First-principles data

[DFT (PBE)] zinc-blende gallium(III) arsenide (remark: without LO-TO splitting): top zone-centre optical mode = 252 1/cm [observed: highest zone-centre phonon 269 cm⁻¹ (far-infrared ellipsometry)]
[PET-OMat-S (machine-learned potential)] V-Al compound VAl (P-6m2, hexagonal), biaxial ε_∥ = +1.5%, (0001) plane (remark: without LO-TO splitting): top zone-centre optical mode = 371 1/cm
[MACE-MPA-0+D3(BJ) (machine-learned potential)] Sc₂Se₂Te, 2D form, in-plane ε_xx = ε_yy = +3.6% (remark: without LO-TO splitting): top zone-centre optical mode = 262 1/cm
[PET-OMAD-S (machine-learned potential)] Sc4YAlN6 (C2) (remark: without LO-TO splitting): top zone-centre optical mode = 662 1/cm
[EAM (force field)] hexagonal close-packed palladium, biaxial ε_∥ = -1%, (10-10) plane (remark: without LO-TO splitting): top zone-centre optical mode = 213 1/cm
[MACE-MPA-0 (machine-learned potential)] Al₂Sn₂O₇ (aluminum tin oxide) (C2/m, monoclinic) (remark: without LO-TO splitting): top zone-centre optical mode = 892 1/cm
[optB88-vdW] 2H-WSe2 (P63/mmc), -1.2% biaxial strain in the (0001) plane (remark: without LO-TO splitting): top zone-centre optical mode = 299 1/cm [observed: unstrained WSe2 (P63/mmc): highest zone-centre phonon 310 cm⁻¹ (resonant Raman scattering)]
[PET-OMAD-S (machine-learned potential)] rock-salt lanthanum phosphide, biaxial ε_∥ = +3%, (001) plane (remark: without LO-TO splitting): top zone-centre optical mode = 185 1/cm
[PET-MAD-S 1.6 (machine-learned potential)] BeGeCTe (I2₁2₁2₁, orthorhombic) (remark: without LO-TO splitting): top zone-centre optical mode = 610 1/cm
[rigid-ion Morse (force field)] Cu2O (Pn-3m), +1.2% biaxial strain in the (111) plane (remark: without LO-TO splitting): top zone-centre optical mode = 690 1/cm [observed: unstrained Cu2O (Pn-3m): highest zone-centre phonon 79 meV, or 637 cm⁻¹ (Γ4- (Γ15-) mode)]
[SevenNet-0 (machine-learned potential)] TiS₂ (titanium(IV) sulfide) (Fd-3m, cubic), in the unit cell of SnS₂ (remark: without LO-TO splitting): top zone-centre optical mode = 301 1/cm
[DFT (PBEsol)] HfSi5N8 (R-3m), on the lattice of GeSi5N8 (remark: without LO-TO splitting): top zone-centre optical mode = 1011 1/cm
[r2SCAN meta-GGA] Ni-Hg compound NiHg₄ (Im-3m, cubic), under 3 GPa (remark: without LO-TO splitting): top zone-centre optical mode = 230 1/cm
[MACE-MPA-0 (machine-learned potential)] TiSi (titanium monosilicide) (Cmmm, orthorhombic) (remark: without LO-TO splitting): top zone-centre optical mode = 376 1/cm
[PET-MAD-S 1.6 (machine-learned potential)] W-Mo compound W₂Mo (P-3m1, trigonal), biaxial ε_∥ = -1.5%, (0001) plane (remark: without LO-TO splitting): top zone-centre optical mode = 211 1/cm
[PET-MAD-S 1.6 (machine-learned potential)] ordered Sc₀.₅In₀.₅N (P4/mmm, tetragonal) (remark: without LO-TO splitting): top zone-centre optical mode = 518 1/cm